First-principles data

Cr4AlCuS8 (#216), 6 GPa by GGA-PBE -> cell volume per atom 16.7 Å^3/atom
WMo3Se5Te3 (P3m1) by HSE06@PBE -> calculated Eg^dir 1.268 eV
Zn5Ti3 (#123) by PET-OMat-S (machine-learned potential) -> lowest optical-branch frequency at the BZ center (negative for an imaginary mode) 74.58 cm⁻¹
Fe4ZrBaP4 (#12) by GGA-PBE -> calculated bandgap energy 0.00 eV
marcasite-type FeSe2 (#58) by GGA-PBEsol (remark: doubtful) -> cell volume per atom 16.0 Å^3/atom; vs lab value: volume 16.51 Å³/atom (148 K, diffraction)
ordered Hf0.5Zr0.5Se2 (#12) by optB86b-vdW (remark: doubtful: it includes the strain energy of another functional's geometry) -> formation energy per atom -1.36 eV per atom
RbMnSb (P4/nmm), +1.5% biaxial strain in the (001) plane by GGA-PBEsol -> strain component in the direction normal to (001) -1.613 %
Sc11VAs4P4 (P4/m) by GGA-PBE -> cell volume per atom 19.5 Å^3/atom